First-principles data

When Ba2GdInTe5 (Cmc21, orthorhombic) is calculated with hybrid DFT (HSE06), the lattice constant a is 4.570 Å, the lattice constant b is 20.487 Å and the c-axis length is 14.293 Å. When it is measured, a = 4.501 Å (153 K, X-ray diffraction, on the paper's own axes).
When Cs3As (P63cm) is calculated with optB88-vdW, the lattice constant a is 10.734 Å and the c-axis length is 11.164 Å. In experiments on it, a = 10.783, c = 11.147 Å (single crystal, 293 K, single-crystal X-ray diffraction).
When L12 ZrRh3 is calculated with vdW-DF-cx, the lattice constant a is 3.912 Å. In experiments on it, a = 3.887 Å (Cu3Au-type, rhodium-rich limit of homogeneity range).
We ran hybrid DFT (HSE06) on NaNO2 (Imm2, orthorhombic) and found that its lattice constant a is 3.595 Å, its lattice constant b is 5.401 Å and its c-axis length is 5.567 Å. As measured, NaNO2 (Imm2) has a = 3.642, b = 5.375, c = 5.653 Å (diffraction, on the paper's own axes).